crystal, space group, system, theory, remark, result, measured
ordered Mg0.5Cd0.5SiAs2, "I-4, tetragonal", -, r²SCAN, -, lattice constant a 5.913 Å; lattice constant c 10.82 Å; density 4.323 g/cm³; mean distance to the nearest neighbour 2.429 Å; mean distance from As to its 4 nearest neighbours 2.497 Å, -
SnS2, -, "2D sheet, bilayer, 180° twist, S on top of S", MS2, -, electron affinity 5.2 eV, -
Mo2As2O, R-3m, -, GGA-PBEsol, -, lattice constant a 4.228 Å; lattice constant c 18.94 Å; density 6.078 g/cm³; mean distance to the nearest neighbour 2.108 Å; mean distance from As to its 4 nearest neighbours 2.487 Å, -
SnSSe, -, "sheet, two layers, turned 180°, Se over Sn", PET-MAD-S 1.6+D3(BJ) (machine-learned potential), -, binding energy of the two layers 0.284 J/m², -
FeI2, -, 2D sheet, HSEsol, -, magnetic moment 1.3 μB per atom, -
In3PAsSb, "Imm2, orthorhombic", -, r²SCAN, -, lattice constant a 4.381 Å; lattice constant b 4.381 Å; lattice constant c 18.53 Å; density 5.342 g/cm³; mean distance to the nearest neighbour 2.651 Å; mean distance from In to its 4 nearest neighbours 2.682 Å, -
ordered ZnS0.25Se0.5Te0.25, "I-42m, tetragonal", -, GGA-PBE, -, calculated band gap 1.2 eV, -
HfSSe, -, 2D sheet, rSCAN, -, calculated smallest direct gap 1.896 eV, -
HgZnTeSe, R3m, -, PBE+D4, doubtful: it includes the strain energy of another functional's geometry, formation energy -0.3 eV per atom, -
CoNiTe4, "P-3m1, trigonal", superlattice with 1/1 periodicity, GGA-PBEsol, -, formation energy -0.3 eV per atom, -
ordered Li2InSb0.5As0.5, "P4/mmm, tetragonal", superlattice with 1/1 periodicity, MS2, doubtful, density of states within about 0.4 eV of the Fermi level 0.274 states/eV per atom, -
WSe2, -, 2D sheet, PW91, -, calculated smallest direct gap 1.637 eV, -
Ti2Cr2CN3, "Cmmm, orthorhombic", superlattice with 1/1 periodicity, revTPSS, -, calculated band gap 0.0 eV, -
RhNiCu, "P3m1, trigonal", -, GGA-PBEsol, -, density of states within about 0.4 eV of the Fermi level 1.206 states/eV per atom; spin polarisation near the Fermi level -27.65 %; largest spin moment on one atom 0.621 μB, -
PtSSe, -, "2D sheet, bilayer, 180° twist, Se on top of Pt", PBE+D3(BJ), doubtful, ionization energy 6.0 eV, -
ScSbSeTe2, -, "sheet, two layers, parallel, Te over Se", vdW-DF2, doubtful: the smearing may have much effect on the result, ionization energy 5.9 eV, -
Fe2Co2NiPd, "P3m1, trigonal", superlattice with 2/2 periodicity, GGA-PBEsol, -, density 9.479 g/cm³; mean distance to the nearest neighbour 2.478 Å; lattice constant a 2.548 Å; lattice constant c 24.59 Å; mean distance from Ni to its 12 nearest neighbours 2.507 Å; mean distance from Pd to its 12 nearest neighbours 2.594 Å, -
FeB, "Pnma, orthorhombic", -, GGA-PBEsol, -, density of states within about 0.4 eV of the Fermi level 0.791 states/eV per atom; spin polarisation near the Fermi level -65.71 %; largest spin moment on one atom 1.164 μB, "ordered moment 1.1 μB (for Fe, 4 K, magnetisation)"
ordered Ta0.5Nb0.5Sb2, "P2/m, monoclinic", superlattice with 1/1 periodicity, PET-OMAD-S (machine-learned potential), -, formation energy -0.3 eV per atom, -
ordered TaAs0.5P0.5, "Imm2, orthorhombic", -, PET-OMat-S (machine-learned potential), -, volume 17 Å³ per atom, -
LiTaS3, "R3c, rhombohedral", -, GGA-PBEsol, -, calculated band gap 0.6 eV, -
ZrNbTi2Ge4, "Pmmm, orthorhombic", superlattice with 1/1 periodicity, GGA-PBEsol, -, density 7.140 g/cm³; mean distance to the nearest neighbour 2.641 Å; lattice constant a 3.725 Å; lattice constant b 4.709 Å; lattice constant c 7.562 Å; mean distance from Zr to its 12 nearest neighbours 2.908 Å, -
Al3Ga3As2Sb4, "Pc, monoclinic", superlattice with 2/2 periodicity, PBE+D3, -, formation energy -0.2 eV per atom, -
WSeTe, -, 2D sheet, vdW-DF, doubtful, electron affinity 4.1 eV, -
Hf2GeSiO8, I-4, -, MACE-MPA-0 (machine-learned potential), -, shear modulus (Hill average) 96.48 GPa; Young's modulus (Hill average) 253.0 GPa; elastic constant C11 411.3 GPa; elastic constant C12 168.2 GPa; elastic constant C13 140.2 GPa; elastic constant C33 312.1 GPa, -
anatase TiO2, I41/amd, -, GGA-PBE, -, calculated band gap 2.2 eV, band gap 3.21 eV (anatase)
ordered Sn0.25Ge0.75Se0.5S0.5, "Pm, monoclinic", superlattice with 2/2 periodicity, PET-OMat-S (machine-learned potential), -, formation energy -0.3 eV per atom, -
ordered Cd0.25Hg0.25Zn0.5Te, "P3m1, trigonal", superlattice with 1/1 periodicity, Stillinger-Weber (force field), -, bulk modulus 48 GPa, -
ordered Ga0.5Al0.25In0.25P, "P222_1, orthorhombic", superlattice with 2/2 periodicity, GFN1-xTB (tight binding), -, volume 23 Å³ per atom, -
SbAsSSeI2, P21, 2 + 2 superlattice, mBJ, -, electron effective mass 0.37 electron masses, -
NbWSe2S2, "P-6m2, hexagonal", superlattice with 2/2 periodicity, PBE+D3(BJ), -, formation energy -0.9 eV per atom, -
NbMoS4, "P-6m2, hexagonal", -, optB88-vdW, doubtful, density of states within about 0.4 eV of the Fermi level 0.365 states/eV per atom, -